Calculated properties

formula  symmetry  system  expt.  theory  calculated band gap [eV]
LaRu<sub>2</sub>Sb<sub>2</sub>  -  (101)-oriented film, ~8 Å thick, indexed on the ordered crystal's axes  -  optB86b-vdW  0.00
monoclinic Y<sub>3</sub>ScAl<sub>4</sub>O<sub>12</sub>  Pm  -  -  DFT (r2SCAN)  5.18
orthorhombic LiO  Pnma  -  LiO (P63/mmc): optical gap = 3.0 eV (powder, 295 K, UV/Vis diffuse reflectance)  hybrid DFT (HSE06)  4.59
cubic HfNiPdSn  F-43m  -  -  AM05  0.00
(100)-oriented tetragonal ordered CdSe<sub>0.8</sub>Te<sub>0.2</sub> surface  I-4  t<sub>film</sub> = 14.6 Å  CdSe0.8Te0.2 (alloy, P63mc): band gap = 1.56 eV (film, optical absorption)  hybrid DFT (HSE06)  1.50
orthorhombic ordered CdS<sub>0.625</sub>Se<sub>0.125</sub>Te<sub>0.25</sub>  Pmm2  -  -  DFT (PBEsol)  0.46
orthorhombic Ti<sub>3</sub>Pt<sub>3</sub>Ge<sub>2</sub>Si  Imm2  -  -  hybrid DFT (HSE06)  1.67
tetragonal ZrTe  P4/nmm  freestanding sheet, 3 layers thick  -  r2SCAN+D3(BJ)  0.00
CsAgBr2  -  (100) film, about 10 Å thick, with Cu for the outermost Ag  -  HSEsol  3.33
Ru3PtGeSi3  P4mm  (110) surface, 6.3 Å film  -  hybrid DFT (HSE06)  0.00
(100)-oriented tetragonal BaAgBi surface  P4/nmm  t<sub>film</sub> = 10.0 Å  -  r2SCAN+D3(BJ)-ATM  0.27
Au5Cu3  P4/mmm  (110) surface, 6.0 Å film  -  hybrid DFT (HSE06)  0.00
rhombohedral Cr<sub>2</sub>Pd<sub>2</sub>C  R-3m  -  -  hybrid DFT (HSE06)  0.00
(110)-oriented tetragonal CoB surface  I4<sub>1</sub>/amd  t<sub>film</sub> = 5.2 Å  bulk CoB (Pnma): band gap = 0 eV (a metal, no gap)  hybrid DFT (HSE06)  0.00
MgNbOsGa  F-43m  (110) surface, 15.5 Å film  -  MS1  0.00
WRu4Al3  I4/mmm  (100) surface, 10.6 Å film  -  HISS  0.00